Calculated properties

PBE predicts that ordered TiSi0.75Ge0.25 in P2/m (+2% biaxial strain parallel to (100), zero out-of-plane strain) has a density of states within about 0.2 eV of the Fermi level of 0.542 states/eV per atom, an energy relative to the unstrained cell of 11.62 meV/atom and a mean in-plane stress, positive in tension of 6.007 GPa.
PBE predicts that monoclinic hafnia in P2_1/c (pressure: 2.5 GPa) has a theoretical smallest direct gap of 4.030 eV. As measured, HfO2 (monoclinic, P21/c) at ambient pressure has a smallest direct gap of 5.61 eV (powder, 300 K, diffuse reflectance).
r2SCAN gives K2TeOF4 in Cmcm a lattice constant a of 6.247 Å, a lattice constant b of 13.40 Å, a lattice constant c of 6.624 Å, a density of 3.568 g/cm³, a mean distance to the nearest neighbour of 2.169 Å and a shortest distance from Te to its first shell of neighbours of 1.795 Å. When it is measured, a = 6.3, b = 13.989, c = 6.517 Å (diffraction, on the paper's own axes).
PET-OMat-S (machine-learned potential) gives chalcopyrite silver indium diselenide (remark: without LO-TO splitting) a highest zone-center phonon of 192 cm⁻¹. When it is measured, the highest zone-centre phonon is 219 cm⁻¹ (single crystal, polarised far-infrared reflectivity at room temperature).